Computed values

Within PBEsol, N1 Na1 Sn1 in P63mc (under uniaxial strain of -2% in the [0001] direction) is found to have a theoretical E_gap of 1.1 eV.

Al1 In1 O3 in R3 ((0001) biaxial strain, ε = +2.25%) was studied in GLLB-SC, where its theoretical E_gap equals 4.3 eV.

Within PBE0, Al2 Cd1 O6 Sn1 in P-3m1 ((0001) biaxial strain, ε = +0.75%) is found to have a theoretical E_gap of 1.1 eV.

B5 Ga1 P6 in P31m was studied in HSE06@PBE, where its theoretical E_gap equals 1.7 eV.

Experimentally, BaTiO3 (P4mm) has a band gap of 3.3 eV (n-type). orthorhombic perovskite barium titanium oxide ((010) biaxial strain, ε = -1.5%) was studied in r2SCAN, where its theoretical E_gap equals 2.8 eV.

Cs4 S4 Se1 in P-43m ((111) biaxial strain, ε = +3%) was studied in PBEsol+D3(BJ), where its theoretical E_gap equals 1.4 eV.

RbBF4 in Cmcm was studied in HSE06, where its theoretical E_gap equals 9.8 eV.

Experimentally, LaOI (P4/nmm) has a band gap of 4.82 eV (powder, diffuse reflectance). LaOI in P4/nmm was studied in GW (G0W0 from PBE), where its theoretical E_gap equals 5.4 eV.

In the lab, unstrained AlSb (sphalerite, F-43m) shows a band gap of 1.58 eV (300 K, indirect). wurtzite aluminum antimonide ((11-20) biaxial strain, ε = +1%) was studied in HSE06, where its theoretical E_gap equals 1.5 eV.

Hf1 O6 Pb2 Ti1 in Imm2 was studied in GW (G0W0 from PBE), where its theoretical E_gap equals 3.8 eV.

Within PBE+rVV10L, N3 Ti1 Zr2 in P-3m1 is found to have a theoretical E_gap of 0.0 eV.

Zr2S3Te in R-3m was studied in r²SCANh, where its theoretical E_gap equals 0.2 eV.

Within r²SCAN+rVV10+SOC, Al4 Te3 in R-3m is found to have a theoretical E_gap of 0.0 eV.

Within HSE06@PBE, C2 Pb1 Si1 in P3m1 (constrained to the SnSiC2 lattice) is found to have a theoretical E_gap of 1.7 eV.

Within PBEsol, C7 Si6 Ti1 in R3m (uniaxially strained by +1.5% along [0001], zero transverse strain) is found to have a theoretical E_gap of 0.7 eV.

Ti2S3Se in P3m1 (-2.4% biaxial strain in the (0001) plane) was studied in LDA (VWN), where its theoretical E_gap equals 0.0 eV.

Within LAK, ordered Hg0.5Zn0.5Se in P3m1 (P = 1 GPa) is found to have a theoretical E_gap of 0.4 eV.

Ge1 Rb2 Se3 in C2/m (under uniaxial strain of -1.6% in the [001] direction) was studied in PBE0@PBE, where its theoretical E_gap equals 3.1 eV.

potassium metaarsenate in Fd-3m (P = 16 GPa) was studied in PBE+D3(BJ), where its theoretical E_gap equals 0.7 eV.

C2 Ge4 Pb1 Si5 in Pm (constrained to the SnSi5C2Ge4 lattice) was studied in optB88-vdW, where its theoretical E_gap equals 0.0 eV.

ordered KCl0.5Br0.5 in R-3m ((0001) biaxial strain, ε = -3%) was studied in PBE0@PBE, where its theoretical E_gap equals 6.6 eV.

Ga1 N3 Sc1 Y1 in P3m1 (constrained to the YScInN3 lattice) was studied in r2SCAN, where its theoretical E_gap equals 1.4 eV.

As measured, Mo1 S1 Se1 (P3m1) has an optical gap of 1.68 eV (film, 1 layer, photoluminescence). Within PBE0, Mo1 S1 Se1 in P-6m2 ((0001) biaxial strain, ε = +1%) is found to have a theoretical E_gap of 1.5 eV.

La2 Mo1 N2 O2 in P-6m2 was studied in HSE06+D3(BJ), where its theoretical E_gap equals 0.0 eV.

Be4CuAl in F-43m (-3% biaxial strain in the (110) plane) was studied in PBE, where its theoretical E_gap equals 0.0 eV.

ordered GeS1.75Se0.25 in P3m1 ((0001) biaxial strain, ε = +3%) was studied in HSE06, where its theoretical E_gap equals 0.8 eV.

Experimentally, F3 O4 P1 Sn3 (R3) has an optical gap of 4.31 eV (at room temperature, by diffuse reflectance, on a powder). Within PBE, F3 O4 P1 Sn3 in R3 ((0001) plane strained biaxially by +1%, remaining dimensions unchanged) is found to have a theoretical E_gap of 3.9 eV.

Within LDA, Ge1 Hf1 Rh1 in P-62m is found to have a theoretical E_gap of 0.0 eV.

ordered Ga0.5Al0.5As in P3m1 ((0001) biaxial strain, ε = +2.4%) was studied in HSE06@PBE, where its theoretical E_gap equals 1.3 eV.

Al5 Rh2 in P63/mmc was studied in PW91, where its theoretical E_gap equals 0.0 eV.

SnSb2O6 in R3 was studied in HSE06, where its theoretical E_gap equals 2.4 eV.

In experiments on unstrained BaZrO3 (Pm-3m), the band gap is 4.97 eV (powder, 295 K, diffuse reflectance). Within GW (G0W0 from PBE), BaZrO3 in P4mm (on the lattice of BaTiO3) is found to have a theoretical E_gap of 4.9 eV.